DFT results

Q: What does GGA-PBEsol give for BaCdO2 (R-3m)?
A: The atomic volume is 16.3 Å³ per atom.
Measurements on BaCdO2 (Pnma) find a volume of 16.86 Å³/atom (diffraction).

Task: estimate the GGA-PBEsol result for In6Au2CuPd3 (R-3, No. 148).
Answer: atomic volume 20.3 Å³ per atom

Task: estimate the r²SCAN result for Sn6STe5 (P-3m1, No. 164).
Answer: atomic volume 30.9 Å³ per atom

Q: What does GGA-PBEsol give for CuGaS2 (R-3m)?
A: The atomic volume is 18.9 Å³ per atom.
Measurements on CuGaS2 (I-42d) find a volume of 18.72 Å³/atom (diffraction).